## tetragonal Cd2OSe (I-42d, No. 122)
r²SCAN results
volume: 21.6 Å³/atom

## monoclinic PbS3SeSn2Zn (Cm, No. 8)
PBEsol results
volume: 24.5 Å³/atom

## tetragonal BaSr2Y (P4/mmm, No. 123)
MACE-MPA-0 (machine-learned potential) results
volume: 49.2 Å³/atom

## delafossite CuGaO2 (R-3m, No. 166)
HSE06 results
volume: 11.0 Å³/atom
lab value: volume = 11.32 Å³/atom (diffraction)

## Y4Sc2WO12 (P1)
PET-MAD-S 1.6 (machine-learned potential) results
volume: 12.8 Å³/atom

## monoclinic AgHg2InSe4 (Cm, No. 8)
PET-OMat-S (machine-learned potential) results
volume: 29.9 Å³/atom

## monoclinic Cd2CsKOSe2 (Cm, No. 8)
HSE06 results
volume: 28.4 Å³/atom

## rhombohedral Bi3Cd2KMg2 (R-3m, No. 166)
TM results
volume: 31.3 Å³/atom

## monoclinic CNRuW3 (C2, No. 5)
SOGGA results
volume: 12.0 Å³/atom

## tetragonal ordered BaGa0.5Al3.5 (P-4m2, No. 115)
r²SCAN results
volume: 23.5 Å³/atom

## rhombohedral ordered HgS0.2Se0.2Te0.6 (R3m, No. 160)
PET-MAD-S 1.6 (machine-learned potential) results
volume: 32.5 Å³/atom

## orthorhombic NbRu5 (Cmmm, No. 65)
PBEsol results
volume: 14.1 Å³/atom

## RbScSe2 (P-3m1)
PBEsol results
volume: 26.9 Å³/atom

## orthorhombic CSi3Sn2 (Imm2, No. 44)
r²SCAN results
volume: 20.7 Å³/atom

## cubic NbOsP (F-43m, No. 216)
MS2 results
volume: 16.6 Å³/atom

## Hg4SSe2Te (R3m)
PBEsol+D3(BJ) results
volume: 28.8 Å³/atom

## orthorhombic BrCs2Hg (Cmcm, No. 63)
BEEF-vdW results
volume: 56.0 Å³/atom

## orthorhombic NiPd2Sc6Zn3 (Cmmm, No. 65)
r²SCAN results
volume: 17.8 Å³/atom

## BeCd3Te3S (Cm)
PBEsol results
volume: 28.1 Å³/atom

## beta-O2Pb
PBEsol results
volume: 14.2 Å³/atom
lab value: volume = 13.88 Å³/atom (diffraction)

## tetragonal CoNb (P4/mmm, No. 123)
PET-OMat-S (machine-learned potential) results
volume: 14.2 Å³/atom

## monoclinic AlCdTi6Zn4 (C2/m, No. 12)
PET-OMat-S (machine-learned potential) results
volume: 16.2 Å³/atom

## monoclinic BCHfZr2 (C2/c, No. 15)
PBEsol results
remark: doubtful: it relaxed to a cell whose proportions differ from the given one's by over 8%
volume: 15.7 Å³/atom

## tetragonal CaLaZn (I4mm, No. 107)
PBEsol results
volume: 28.9 Å³/atom